First-principles data

Task: estimate the DFT (PBE) result for MnGa [Pm-3m] (on the lattice of MnNi).
Answer: net magnetic moment 0.00 μB/atom

Q: What does HSE06 hybrid DFT give for yttrium mononitride [#225] (in the LuN lattice)?
A: The theoretical smallest direct gap is 1.304 eV.
When unstrained YN (Fm-3m) is measured, the smallest direct gap is 1.45 eV (powder, optical absorption edge).

Q: What does DFT-LDA give for Heusler TiFe2Sn [#225] (remark: without LO-TO splitting)?
A: The highest zone-center phonon frequency is 277 cm-1.

Task: estimate the DFT (PBEsol) result for a sheet of Hf2TeSeS2 (+0.5% biaxial strain in its plane).
Answer: electron affinity 5.03 eV

Q: What does DFT (PBE) give for Ti4InAlC2 [#187]?
A: The density of states within about 0.2 eV of the Fermi level is 0.328 states/eV per atom.

Task: estimate the DFT (PBE) result for SnGeSe2 [#123].
Answer: volume 25.4 Å³/atom

Q: What does DFT (PBEsol) give for Mg3Al2O6 [#160] ((0001) in-plane biaxial strain of -0.8%)?
A: The energy relative to the unstrained cell is 1.409 meV/atom and the mean in-plane stress, positive in tension is -2.580 GPa.

Q: What does DFT (PBE) give for Ni3Sn2Bi2 [#8] (+2% strain applied along the [100] axis)?
A: The density of states within about 0.2 eV of the Fermi level is 0.519 states/eV per atom, the energy relative to the unstrained cell is 2.531 meV/atom and the uniaxial stress, positive in tension is 1.875 GPa.

Task: estimate the PET-MAD-S 1.6 (machine-learned potential) result for LiScN2Cl2 [#14].
Answer: volume 20.4 Å³/atom

Q: What does DFT (PBE) give for Mn2Cd2Sn [#81]?
A: The volume is 20.9 Å³/atom.

Task: estimate the PET-OMAD-S+D3(BJ) (machine-learned potential) result for CuGaSSe [Pmm2] (-1% biaxial strain in the (001) plane).
Answer: energy relative to the unstrained cell 1.095 meV/atom and mean in-plane stress, positive in tension -0.911 GPa

Q: What does SCAN give for BaTaO3 [Pm-3m]?
A: The volume is 13.7 Å³/atom.

Task: estimate the PW91 result for VAl3 [I4/mmm] (on the lattice of NbAl3).
Answer: density of states within about 0.2 eV of the Fermi level 0.233 states/eV per atom and mean Fermi velocity 2.030 10⁵ m/s

Q: What does DFT (PBE) give for ScV6GaGe5 [P-6m2]?
A: The lattice constant a is 5.183 Å and the lattice constant c is 8.608 Å.

Task: estimate the DFT (PBE) result for δ-Ni2Al3 [P-3m1].
Answer: density 4.745 g/cm³, mean distance to the nearest neighbour 2.446 Å, lattice constant a 4.039 Å, lattice constant c 4.914 Å and mean distance from the Al site to its first shell of neighbours 2.629 Å
As measured, it has a density of 4.787 g/cm³ (X-ray) and a = 4.036, c = 4.901 Å (hexagonal).

Q: What does PET-OMat-S (machine-learned potential) give for Sc5YN6 [C2/m] (+3% uniaxial strain along [100], other dimensions held)?
A: The energy relative to the unstrained cell is 10.94 meV/atom and the uniaxial stress, positive in tension is 9.148 GPa.

Q: What does GLLB-SC give for PbTiO3 [R3m]?
A: The theoretical band gap is 3.91 eV.

Q: What does optB88-vdW give for L12 NbRu3 (remark: without LO-TO splitting)?
A: The highest zone-center phonon frequency is 195 cm-1.

Task: estimate the r2SCAN meta-GGA result for ReMoO6 [#65] ((100) in-plane biaxial strain of -1.5%) (remark: doubtful).
Answer: density of states within about 0.4 eV of the Fermi level 0.211 states/eV per atom

Q: What does r2SCAN meta-GGA give for Ta2WC3 [#12] (at 10 GPa)?
A: The volume is 10.6 Å³/atom.

Task: estimate the DFT (PBE) result for TiNbO4 [#14].
Answer: theoretical band gap 0.00 eV

Q: What does SCAN give for HfTi3O8 [#21] (ε = +2.25% along [100], all other strain components zero)?
A: The theoretical band gap is 2.58 eV.

Task: estimate the r2SCAN meta-GGA result for MgSnCd2Se4 [#12] (at 12 GPa).
Answer: lattice constant a 12.74 Å, lattice constant b 3.873 Å, lattice constant c 6.743 Å, density 6.939 g/cm³, mean distance to the nearest neighbour 2.697 Å and mean distance from the Se site to its 6 nearest neighbours 2.738 Å

Q: What does GLLB-SC give for SiGe [#8]?
A: The theoretical band gap is 0.86 eV.
In the lab, Si0.5Ge0.5 (alloy, amorphous) shows an optical gap of 1.43 eV (film, hydrogenated a-Si,Ge:H, about 50 at.% Ge, magnetron sputtered, Tauc plot).